First-principles data

Hf7ZrSi8 (space group Pmmm, orthorhombic) was studied in r2SCAN, where its V/N equals 17.6 Å³ per atom. Within MACE-MPA-0 (machine-learned potential), Ir2RuTiO8 (space group Pmmm, orthorhombic) (+2% biaxial strain parallel to (001)) is found to have a V/N of 11.3 Å³ per atom. ZrHf3CN3 (space group Pmm2, orthorhombic) was studied in PBEsol, where its V/N equals 11.7 Å³ per atom. Within vdW-DF-cx, ZnGaInO4 (space group R3m, rhombohedral) (+0.8% biaxial strain parallel to (0001)) is found to have a V/N of 12.1 Å³ per atom. PbSb (space group P-6m2, hexagonal) was studied in SevenNet-0 (machine-learned potential), where its V/N equals 29.9 Å³ per atom. Within PBEsol+D3, ZnMgO2 (space group R-3m, rhombohedral) (ε_[0001] = +2%, uniaxial) is found to have a V/N of 9.5 Å³ per atom. cubic TiBaO3 was studied in PBEsol, where its V/N equals 12.5 Å³ per atom. Experiment gives TiBaO3 (Pm-3m) a volume of 13.61 Å³/atom (diffraction). CuSbTe2 (space group R-3m, rhombohedral) was studied in PBE, where its V/N equals 25.8 Å³ per atom. Si5GeP8 (space group Pm) was studied in PBE, where its V/N equals 20.7 Å³ per atom. Within LDA, ScTe (space group Fm-3m, cubic) is found to have a V/N of 23.8 Å³ per atom. Experiment gives ScTe (P63/mmc) a volume of 24.71 Å³/atom (293 K, diffraction). VTiCa2O6 (space group P4/mmm, tetragonal) (pressure: 6 GPa) was studied in LDA, where its V/N equals 10.4 Å³ per atom. WCoP (space group Pnma, orthorhombic) (ε_[010] = +1%, uniaxial) was studied in PET-OMat-S (machine-learned potential), where its V/N equals 12.3 Å³ per atom. Within SevenNet-0 (machine-learned potential), ZnN2O6 (space group Pa-3) (-1.5% biaxial strain in the (110) plane) is found to have a V/N of 12.2 Å³ per atom. AlB2N2Sb (space group Cm, monoclinic) was studied in rVV10, where its V/N equals 16.2 Å³ per atom. Within PBEsol, PtCo3Fe2 (space group Cmmm, orthorhombic) is found to have a V/N of 11.7 Å³ per atom. Within PBE, CuAu-ordered AlGaN2 is found to have a V/N of 11.3 Å³ per atom. Within PBEsol, MnFe3B2 (space group Fmm2, orthorhombic) is found to have a V/N of 8.6 Å³ per atom. HgMgC2O6 (space group R-3) was studied in MACE-MPA-0 (machine-learned potential), where its V/N equals 11.0 Å³ per atom. Within AM05, FeCl2 (space group P42/mnm, tetragonal) (remark: not the ground state) is found to have a V/N of 19.9 Å³ per atom. Experimentally, FeCl2 (R-3m) has a volume of 21.91 Å³/atom (diffraction). Nb2SrBa3O9 (space group P-3m1, trigonal) was studied in PET-MAD-S 1.6 (machine-learned potential), where its V/N equals 15.7 Å³ per atom. In the lab, Nb2SrBa3O9 (P63/mmc) shows a volume of 16.33 Å³/atom (diffraction). Be2AsI (space group P3m1, trigonal) was studied in r2SCAN+D3(BJ), where its V/N equals 21.8 Å³ per atom. Within PBEsol, Hf4CN3 (space group C2/m, monoclinic) (initial structure: C2/m, variant 2) is found to have a V/N of 11.6 Å³ per atom. Within SevenNet-l3i5 (machine-learned potential), TiZr2HfSe8 (space group Amm2, orthorhombic) is found to have a V/N of 27.2 Å³ per atom. Within MACE-MPA-0 (machine-learned potential), Ge3Sn (space group P3m1, trigonal) is found to have a V/N of 26.3 Å³ per atom. Within PET-OMat-S (machine-learned potential), Pb3S2Te (space group I4/mmm, tetragonal) (ε_[001] = -0.5%, uniaxial) is found to have a V/N of 30.0 Å³ per atom. Within MACE-MPA-0 (machine-learned potential), Zr3N2O3 (space group Cmc21, orthorhombic) is found to have a V/N of 14.8 Å³ per atom. γ-CuTi (space group P4/nmm, tetragonal) (+1.5% biaxial strain parallel to (110)) was studied in PET-OMat-S (machine-learned potential), where its V/N equals 14.6 Å³ per atom. Experiment gives unstrained CuTi (P4/nmm) a volume of 14.22 Å³/atom (diffraction). Pd4SnTe5Se5 (space group P3m1, trigonal) was studied in vdW-DF-cx, where its V/N equals 23.4 Å³ per atom. Within LDA, CdMnTe2 (space group R3m, rhombohedral) (remark: not the ground state) is found to have a V/N of 31.5 Å³ per atom. Within PBE, CoFe8TmGe2 (space group I41/amd, tetragonal) is found to have a V/N of 13.3 Å³ per atom. Within PBE, WTa7C6Si2 (space group Cm, monoclinic) (ε_[001] = -1.6%, uniaxial) is found to have a V/N of 12.7 Å³ per atom. Within AM05, SnGaN2 (space group R-3m, rhombohedral) (pressure: 7.5 GPa) is found to have a V/N of 11.3 Å³ per atom.